crystal; space group; system; method; remark; result; experimental value
rhombohedral CuFeSeTe; No. 160; -; PET-OMat-S (machine-learned potential); -; bulk modulus B_0 65 GPa; -
monoclinic In₃BN₄; No. 6; -; PET-OMat-S (machine-learned potential); without LO-TO splitting; maximum zone-center phonon frequency (no LO-TO splitting) 1009 1/cm; -
Cd4HgSe5; P3m1; P3m1 order with 10% unlike pairs; DFT-LDA; -; total energy minus that of the P3m1 configuration in which 20% of pairs are unlike -0.635 meV atom⁻¹; -
tetragonal Ba₂PbSnO₆; No. 123; -; DFT (PBE); -; "density of states within about 0.2 eV of the Fermi energy 0.070 states/eV per atom; arithmetic mean of the Voigt and Reuss shear moduli 72.77 GPa; Young's modulus (Voigt–Reuss–Hill average) 179.3 GPa"; -
tetragonal ZnAl₂O₄; No. 139; -; AM05; -; density of states within about 0.2 eV of the Fermi energy 0.094 states/eV per atom; -
Ga4SbP4As; R3m; -; PET-MAD-S 1.6 (machine-learned potential); -; heat of formation -0.27 eV per atom; -
trigonal Ti₂Nb₃VN₆; No. 156; -; DFT (PBEsol); -; computed E_gap 0.00 eV; -
Bi₃SbSe₆; -; two-dimensional crystal, uniaxial strain of +2% in the sheet plane, transverse to the shortest primitive vector; DFT (PBEsol); -; "cell length a 4.063 Å; b-axis length 7.221 Å; mean nearest-neighbour distance 2.849 Å; vertical distance between the top and bottom atoms 6.907 Å; shortest bond length from Se to its first coordination sphere 2.741 Å; maximum distance from Se to its first-shell neighbors 3.091 Å"; -
CsLaO2; P63/mmc; -; DFT (PBEsol); -; computed E_gap 2.83 eV; -
trigonal CdHgSSe; No. 156; +0.75% axial strain in the [11-20] direction; DFT-LDA; -; atomic volume 25.7 A^3/atom; -
Ti3N2O3; Cmc21; -; DFT-LDA; doubtful: it includes the strain energy of another functional's geometry; heat of formation -2.69 eV per atom; -
trigonal Rb₄IrAuC₄; No. 164; -; MACE-MPA-0 (machine-learned potential); -; minimum optical phonon frequency ω_min at the Γ point (imaginary modes negative) 35.47 1/cm; -
PdAuSn8; C222; at 4 GPa; DFT (PBE); -; computed E_gap 0.00 eV; -
FeO; Fm-3m; started as rocksalt; SCAN; -; "density of states within about 0.2 eV of the Fermi energy 0.593 states/eV per atom; mean magnitude of the group velocity on the Fermi surface 3.371 10⁵ m/s; spin polarization around the Fermi energy -99.92 %; largest atomic spin magnetic moment 3.678 μ_B"; ordered moment = 4.03 μB (for Fe, for the composition Fe₀.₉₉O, at 8 K, by neutron diffraction, on a powder)
Pb2HfTiO6; P4mm; -; MACE-MPA-0 (machine-learned potential); -; relative energy E_rel (reference: Pmm2 structure) -3.45 meV atom⁻¹; -
orthorhombic RhIrO₄; No. 65; +1.12% shear, axes [100] and [001]; r2SCAN meta-GGA; -; "density of states within about 0.2 eV of the Fermi energy 0.513 states/eV per atom; elastic strain energy 0.514 meV atom⁻¹; stress in shear 1.384 GPa"; -
monoclinic Hf₂W₂N₅; No. 12; (001) plane strained biaxially by +4.5%; DFT-LDA; -; atomic volume 11.7 A^3/atom; -
trigonal SnSi₅; No. 156; -; GFN1-xTB (tight binding); -; minimum optical phonon frequency ω_min at the Γ point (imaginary modes negative) 51.83 1/cm; -
tetragonal VMo₄Si₁₀; No. 139; +1.6% axial strain along [001] at fixed cross-section; DFT (PBEsol); -; "mean nearest-neighbour distance 2.585 Å; shortest bond length from V to its first coordination sphere 2.573 Å; maximum distance from V to its first-shell neighbors 2.604 Å"; -
NaCl-type PaN; -; -; rev-vdW-DF2; -; atomic volume 15.1 A^3/atom; -
PbSi5N8; R-3m; +1.5% biaxial strain in the (0001) plane; GFN1-xTB (tight binding); -; atomic volume 10.0 A^3/atom; -
Y2Pd8GaAl; Cmmm; -; DFT (PBEsol); -; atomic volume 17.0 A^3/atom; -
orthorhombic Zr₃GeO₈; No. 47; -; SevenNet-l3i5 (machine-learned potential); -; minimum optical phonon frequency ω_min at the Γ point (imaginary modes negative) -282.5 1/cm; -
monoclinic ordered Mg₀.₈₇₅Zn₀.₁₂₅O; No. 10; at 1.5 gigapascals; rigid-ion Morse (force field); -; atomic volume 9.4 A^3/atom; -
HfZrO4; Pc; -; r2SCAN meta-GGA; -; "shortest bond length from Zr to its first coordination sphere 2.049 Å; maximum distance from Zr to its first-shell neighbors 2.260 Å"; -
monoclinic SnSi₂O₆; No. 5; -; SevenNet-l3i5 (machine-learned potential); -; atomic volume 14.8 A^3/atom; -
rhombohedral ordered Ga₀.₆Al₀.₄N; No. 160; (0001) plane strained biaxially by +1.5%; r2SCAN meta-GGA; -; "hole effective mass (harmonic mean over directions) 0.577 m_0; elastic strain energy 7.236 meV atom⁻¹; half-trace of the in-plane stress tensor (compression negative) 6.983 GPa"; -
cubic CoMgCr₄O₈; No. 216; -; DFT (PBEsol); not the ground state; heat of formation -1.94 eV per atom; -
monoclinic Ni₃Cu₃Sn₂; No. 6; -3% axial strain in the [100] direction; r2SCAN meta-GGA; -; atomic volume 13.1 A^3/atom; -
cubic Ba₂Ta₂O₇; No. 227; -; DFT (PBE); doubtful; computed E_g^dir 1.147 eV; -
zinc-blende ZnS; No. 216; (110) plane strained biaxially by +1.5%; GW (G₀W₀@PBE); -; computed E_g^dir 3.202 eV; unstrained ZnS (sphalerite, F-43m): band gap = 3.54 eV (298 K)
orthorhombic NiGe; No. 62; (001) in-plane biaxial strain of +1.5%, no out-of-plane cell relaxation; AM05; -; density of states within about 0.2 eV of the Fermi energy 0.310 states/eV per atom; -